DFT results

[DFT-PBEsol] perovskite KZnF3 [No. 221], uniaxially strained by +2% along [001]: E_strain = 1.447 meV per atom, axial stress under uniaxial loading (tensile positive) = 1.999 GPa
[Stillinger-Weber (force field)] ordered Cd0.8Hg0.2S0.2Se0.8 [No. 160]: cell volume per atom = 27.2 Å³ per atom
[DFT-PBEsol] O5 Sn1 W1 [No. 107] (remark: doubtful: it includes the strain energy of another functional's geometry): E_f = -1.75 eV per atom
[HSE06@PBE] Sb2 Te3, 2D form: electron affinity χ = 4.18 eV
[HSE06@PBE] ordered K0.5Li0.5TaO3 [No. 65]: calculated minimum direct energy gap = 4.065 eV
[PET-MAD-S 1.6 (machine-learned potential)] Se2 Sn1 Zn1 [No. 166]: elastic constant C44 = 25.37 GPa
[DFT-r2SCAN] HfGeO4 [R-3m], on the lattice of HfTiO4: calculated bandgap = 2.06 eV
[DFT-r2SCAN] Li8 O1 S3 [No. 221]: hole effective mass (harmonic mean over directions) = 0.811 m_0
[DFT (LDA)] Ni1 Pd1 Pt2 [No. 47], uniaxially strained by -3.6% along [010]: electronic DOS in a window of about ±0.2 eV centered on the Fermi energy = 1.708 states/eV per atom, mean Fermi speed = 2.808 10⁵ m/s, largest atomic spin magnetic moment = 0.000 μ_B
[DFT-r2SCAN] ZrWN [Cm]: average of the 3 shortest interatomic distances from the Zr site = 2.221 Å
[DFT-PBE] monoclinic NaOH, (001) plane strained biaxially by +2%: E_strain = 2.424 meV per atom, direction-averaged in-plane stress σip (positive for tension) = 1.716 GPa
[PET-MAD-S 1.6 (machine-learned potential)] PbSiGe2 [Pmm2], +1.6% uniaxial strain along [100]: E_strain = 1.596 meV per atom, axial stress under uniaxial loading (tensile positive) = 1.200 GPa
[r2SCAN+D3(BJ)] Cd3 Se1 Te2 [No. 156]: calculated minimum direct energy gap = 0.727 eV
[DFT-PBEsol] defect chalcopyrite CdIn2Te4 (remark: without LO-TO splitting): maximum zone-center phonon frequency (no LO-TO splitting) = 173 1/cm [lab value: CdIn2Te4 (I-42m): highest zone-centre phonon = 169 cm⁻¹ (infrared reflectivity)]
[MACE-MPA-0 (machine-learned potential)] Bi2RuTiO6 [R-3]: frequency of the lowest Γ-point optical mode (negative values denote imaginary frequencies) = 42.34 1/cm
[DFT-r2SCAN] P2 Ta1 V1 [No. 5], (001) plane strained biaxially by +0.5%: E_strain = 0.940 meV per atom, direction-averaged in-plane stress σip (positive for tension) = 2.162 GPa
[DFT-PBE] ordered Sn0.25Si0.75 [No. 156], lattice fixed to that of GeSi3: mean distance to the closest neighbouring atom = 2.341 Å, average of the 4 shortest interatomic distances from the Sn site = 2.471 Å
[DFT-r2SCAN] Ge1 Hf3 O8 [No. 5]: calculated bandgap = 5.07 eV
[DFT-PBE] Pb6HgZnSe8 [P2/m]: minimum first-shell distance around Hg = 2.535 Å, largest Hg–ligand distance in the first coordination shell = 2.535 Å
[DFT-PBE] Al1 N3 Sc1 Y1 [No. 156], (0001) plane strained biaxially by +0.5%: cell volume per atom = 11.6 Å³ per atom
[GLLB-SC] ordered Sn0.5Ge0.5Se [No. 31]: calculated bandgap = 0.99 eV
[PBE+D3(BJ)] ordered In0.5Ga0.5Se0.5Te0.5 [No. 187], (0001) plane strained biaxially by +0.5%: E_strain = 0.264 meV per atom, direction-averaged in-plane stress σip (positive for tension) = 0.376 GPa
[DFT-PBEsol] L12 MnPt3, 6 GPa: electronic DOS in a window of about ±0.2 eV centered on the Fermi energy = 0.796 states/eV per atom, mean Fermi speed = 4.133 10⁵ m/s, spin polarisation of the electronic states near the Fermi level = 30.92 %, largest atomic spin magnetic moment = 3.630 μ_B [lab value: MnPt3 (Pm-3m) at ambient pressure: ordered moment = 3.72 μB (for Mn, Mn site, incompletely ordered alloy, polarized neutron diffraction)]
[DFT (LDA)] ZrSnS4, sheet (remark: doubtful: the gap is so narrow that the bands may be crossed or inverted): calculated bandgap = 0.14 eV